Computed values

Compound  Symmetry  Case  expt.  Method  Remark  Result
iron silicide (Fe₇Si)  I4/mmm  -  -  DFT-LDA  -  stiffness matrix element C13 208.6 GPa; stiffness matrix element C33 367.9 GPa; stiffness matrix element C44 172.4 GPa; maximum local spin moment 2.217 μB; spin-orbit-induced magnetic anisotropy energy (positive for an easy axis) 0.031 meV atom⁻¹; magnetocrystalline anisotropy energy per unit volume (positive values favor an easy axis) 0.481 MJ/m³
Pb3Nb2TiO9  P-3m1  on the lattice of Ba3Nb2TiO9  -  MACE-MPA-0 (machine-learned potential)  -  isotropic shear modulus μ (Hill approximation) 49.75 GPa; isotropic Young's modulus in the Voigt–Reuss–Hill (VRH) scheme 133.3 GPa; stiffness matrix element C11 209.1 GPa; stiffness matrix element C12 105.7 GPa; stiffness matrix element C13 106.8 GPa; stiffness matrix element C33 196.5 GPa
barium palladium oxide (BaPdO₃)  P6₃/mmc  -  -  r²SCAN  -  E_form -1.64 eV per atom
Ni-Cu-Sn compound NiCu₂Sn₄  C2/m  -  -  BEEF-vdW  doubtful: it includes the strain energy of another functional's geometry  E_form -0.03 eV per atom
LiBaCa₃B₃N₆  R-3m  -  -  DD-r2SCANH  -  calculated min. direct gap 5.198 eV
BaRhSbO₆  P-31c  -  -  GGA-PBEsol  -  E_form -1.62 eV per atom
MgZrF₆ (magnesium fluorozirconate)  P4/mmm  ordered, space group P4/mmm, 67% unlike pairs  -  HSE06+BSE  -  binding energy of the lowest Q = 0 exciton 1.623 eV; BSE refractive index at 589 nm 1.480
Mg₄SSe₂Te  I-42m  -  -  optB88-vdW  doubtful: it includes the strain energy of another functional's geometry  E_form -1.32 eV per atom
2H-LiTaS2  P63/mmc  -1% uniaxial strain along [1-100]  -  r²SCAN  -  average volume per atom 15.6 Å³/atom
CuAu-ordered CuInS2  P-4m2  -  CuInS2 (I-42d): volume = 21.04 Å³/atom (diffraction)  vdW-DF2  -  average volume per atom 24.3 Å³/atom
Ti-Cr-Al compound TiCr₅Al₂  P-4m2  -  -  PET-OMat-S (machine-learned potential)  -  isotropic shear modulus μ (Hill approximation) 75.95 GPa; isotropic Young's modulus in the Voigt–Reuss–Hill (VRH) scheme 191.9 GPa; stiffness matrix element C11 259.2 GPa; stiffness matrix element C12 49.23 GPa; stiffness matrix element C13 90.64 GPa; stiffness matrix element C33 237.9 GPa
barium lanthanum ruthenium oxide (Ba₂LaRuO₆)  P-1  -  -  DFT-LDA  -  net spin moment 0.29 μ_B/atom